Computed values

Crystal & Symmetry & Case & Theory & Remark & Result & experimental value \\
\hline
tetragonal Ru5Nb2Ta2Ti & P4/mmm & - & DFT (r2SCAN) & - & mean atomic volume 15.6 Å³/atom & - \\
Sc2AlN3 & P-3m1 & - & SevenNet-0 (machine-learned potential) & - & formation enthalpy -1.67 eV atom⁻¹ & - \\
tetragonal Fe2HoSrO5 & P4/nmm & - & PBE+U & - & mean atomic volume 13.0 Å³/atom & - \\
spinel Cr2HgS4 & - & - & DFT-PBEsol & - & calculated band gap 0.00 eV & optical gap = 1.4 eV (optical absorption edge) \\
trigonal GeSi2C2Sn & P3m1 & +3.6% biaxial strain in the (0001) plane & PBE+D3(BJ) & - & average DOS within approximately ±0.2 eV of the Fermi level 0.098 states/eV per atom & - \\
trigonal Be2MgP2 & P-3m1 & -2.4% uniaxial strain along [11-20] & DFT (LDA) & - & average transverse strain 0.457 % & - \\
cubic Ni3Si & Pm-3m & - & revPBE & doubtful & average DOS within approximately ±0.2 eV of the Fermi level 0.491 states/eV per atom & - \\
rhombohedral In3Y2N5 & R-3m & - & MACE-MPA-0 (machine-learned potential) & without LO-TO splitting & highest phonon wavenumber at q = 0 (without LO–TO splitting) 482 1/cm & - \\
rhombohedral ordered In0.5Sc0.5N & R3m & - & DFT-PBEsol & - & total (electronic + ionic) dielectric constant 12.6 & - \\
W2Mo2S3Se5 & P3m1 & at 2 GPa & GFN1-xTB (tight binding) & - & calculated lowest direct band-gap energy E_dir 1.176 eV & - \\
monoclinic Sn3ZrO8 & P2 & - & mBJ & doubtful & directionally averaged hole effective mass (harmonic mean) 3.107 mₑ & - \\
orthorhombic NiCo3Si8 & Cmmm & - & DFT (r2SCAN) & - & average DOS within approximately ±0.4 eV of the Fermi level 0.249 states/eV per atom & - \\